{"formula": "O4SnZr", "sg": "Pmma", "case": "temperature: 300, grain: 20", "xc": "Boltzmann equation in PET-MAD, on a structure that the potential relaxed and DFT didn't", "mean lattice thermal conductivity at 300 K by the Boltzmann equation in a learned potential [W/(m K)]": 18.74, "lattice thermal conductivity in its best direction at 300 K by the Boltzmann equation in a learned potential [W/(m K)]": 24.14, "lattice thermal conductivity in its worst direction at 300 K by the Boltzmann equation in a learned potential [W/(m K)]": 13.55, "ratio of the best direction's lattice thermal conductivity to the worst's at 300 K by the Boltzmann equation in a learned potential": 1.78, "mean lattice thermal conductivity with one isotope of each element at 300 K by the Boltzmann equation in a learned potential [W/(m K)]": 19.25, "mean width of the phonons, as a share of their frequency, at 300 K by the Boltzmann equation in a learned potential [%]": 1.42}
{"formula": "GeSe2Sn2Te", "sg": "Pnma", "case": "temperature: 300", "xc": "Boltzmann equation in PET-MAD, on a structure that the potential relaxed and DFT didn't", "mean lattice thermal conductivity at 300 K by the Boltzmann equation in a learned potential [W/(m K)]": 1.73, "lattice thermal conductivity in its best direction at 300 K by the Boltzmann equation in a learned potential [W/(m K)]": 3.67, "lattice thermal conductivity in its worst direction at 300 K by the Boltzmann equation in a learned potential [W/(m K)]": 0.44, "ratio of the best direction's lattice thermal conductivity to the worst's at 300 K by the Boltzmann equation in a learned potential": 8.36, "mean lattice thermal conductivity with one isotope of each element at 300 K by the Boltzmann equation in a learned potential [W/(m K)]": 1.77, "mean width of the phonons, as a share of their frequency, at 300 K by the Boltzmann equation in a learned potential [%]": 1.60}
{"formula": "lanthanum hafnium oxide", "sg": "Fd-3m", "case": "temperature: 300", "xc": "Boltzmann equation in PET-MAD, on a structure that the potential relaxed and DFT didn't", "mean lattice thermal conductivity at 300 K by the Boltzmann equation in a learned potential [W/(m K)]": 2.32, "lattice thermal conductivity in its best direction at 300 K by the Boltzmann equation in a learned potential [W/(m K)]": 2.32, "lattice thermal conductivity in its worst direction at 300 K by the Boltzmann equation in a learned potential [W/(m K)]": 2.32, "ratio of the best direction's lattice thermal conductivity to the worst's at 300 K by the Boltzmann equation in a learned potential": 1.00, "mean lattice thermal conductivity with one isotope of each element at 300 K by the Boltzmann equation in a learned potential [W/(m K)]": 2.33, "mean width of the phonons, as a share of their frequency, at 300 K by the Boltzmann equation in a learned potential [%]": 4.70}
{"formula": "scandia", "sg": "C2/m", "case": "temperature: 300", "xc": "Boltzmann equation in PET-MAD, on a structure that the potential relaxed and DFT didn't", "mean lattice thermal conductivity at 300 K by the Boltzmann equation in a learned potential [W/(m K)]": 8.74, "lattice thermal conductivity in its best direction at 300 K by the Boltzmann equation in a learned potential [W/(m K)]": 10.79, "lattice thermal conductivity in its worst direction at 300 K by the Boltzmann equation in a learned potential [W/(m K)]": 6.81, "ratio of the best direction's lattice thermal conductivity to the worst's at 300 K by the Boltzmann equation in a learned potential": 1.58, "mean lattice thermal conductivity with one isotope of each element at 300 K by the Boltzmann equation in a learned potential [W/(m K)]": 8.74, "mean width of the phonons, as a share of their frequency, at 300 K by the Boltzmann equation in a learned potential [%]": 2.24, "experimental value": "Sc2O3 (Ia-3): thermal conductivity = 18 W/(m K) (295 K)"}
{"formula": "Al2As3InSeZn", "sg": "Pmm2", "case": "temperature: 300", "xc": "Boltzmann equation in PET-MAD, on a structure that the potential relaxed and DFT didn't", "mean lattice thermal conductivity at 300 K by the Boltzmann equation in a learned potential [W/(m K)]": 14.84, "lattice thermal conductivity in its best direction at 300 K by the Boltzmann equation in a learned potential [W/(m K)]": 16.67, "lattice thermal conductivity in its worst direction at 300 K by the Boltzmann equation in a learned potential [W/(m K)]": 12.00, "ratio of the best direction's lattice thermal conductivity to the worst's at 300 K by the Boltzmann equation in a learned potential": 1.39, "mean lattice thermal conductivity with one isotope of each element at 300 K by the Boltzmann equation in a learned potential [W/(m K)]": 15.03, "mean width of the phonons, as a share of their frequency, at 300 K by the Boltzmann equation in a learned potential [%]": 0.85}
{"formula": "Au4Ga3O8Sc", "sg": "P6_3/mmc", "case": "temperature: 300, grain: 50", "xc": "Boltzmann equation in PET-MAD, on a structure that the potential relaxed and DFT didn't", "mean lattice thermal conductivity at 300 K by the Boltzmann equation in a learned potential [W/(m K)]": 12.62, "lattice thermal conductivity in its best direction at 300 K by the Boltzmann equation in a learned potential [W/(m K)]": 18.70, "lattice thermal conductivity in its worst direction at 300 K by the Boltzmann equation in a learned potential [W/(m K)]": 9.58, "ratio of the best direction's lattice thermal conductivity to the worst's at 300 K by the Boltzmann equation in a learned potential": 1.95, "mean lattice thermal conductivity with one isotope of each element at 300 K by the Boltzmann equation in a learned potential [W/(m K)]": 12.81, "mean width of the phonons, as a share of their frequency, at 300 K by the Boltzmann equation in a learned potential [%]": 1.87}
{"formula": "Mg3Sb2", "sg": "I-42d", "case": "temperature: 300", "xc": "Boltzmann equation in PET-MAD, on a structure that the potential relaxed and DFT didn't", "mean lattice thermal conductivity at 300 K by the Boltzmann equation in a learned potential [W/(m K)]": 3.14, "lattice thermal conductivity in its best direction at 300 K by the Boltzmann equation in a learned potential [W/(m K)]": 3.29, "lattice thermal conductivity in its worst direction at 300 K by the Boltzmann equation in a learned potential [W/(m K)]": 2.84, "ratio of the best direction's lattice thermal conductivity to the worst's at 300 K by the Boltzmann equation in a learned potential": 1.16, "mean lattice thermal conductivity with one isotope of each element at 300 K by the Boltzmann equation in a learned potential [W/(m K)]": 3.18, "mean width of the phonons, as a share of their frequency, at 300 K by the Boltzmann equation in a learned potential [%]": 1.63, "experimental value": "Mg3Sb2 (P-3m1): thermal conductivity = 1.4 W/(m K) (300 K, lattice part, undoped p-type, approximate)"}
{"formula": "Mg2ZnAs2", "sg": "I41/acd", "case": "temperature: 300", "xc": "Boltzmann equation in PET-MAD, on a structure that the potential relaxed and DFT didn't", "mean lattice thermal conductivity at 300 K by the Boltzmann equation in a learned potential [W/(m K)]": 0.92, "lattice thermal conductivity in its best direction at 300 K by the Boltzmann equation in a learned potential [W/(m K)]": 0.98, "lattice thermal conductivity in its worst direction at 300 K by the Boltzmann equation in a learned potential [W/(m K)]": 0.80, "ratio of the best direction's lattice thermal conductivity to the worst's at 300 K by the Boltzmann equation in a learned potential": 1.22, "mean lattice thermal conductivity with one isotope of each element at 300 K by the Boltzmann equation in a learned potential [W/(m K)]": 0.92, "mean width of the phonons, as a share of their frequency, at 300 K by the Boltzmann equation in a learned potential [%]": 3.88}